C5H6NO7V3 (P21): theory against experiment

### Volume
| source | value | notes |
|---|---|---|
| r2SCAN+rVV10 | 11.03 Å³/atom | calculated |
| expt. | 11.53 Å³/atom | 296 K, diffraction |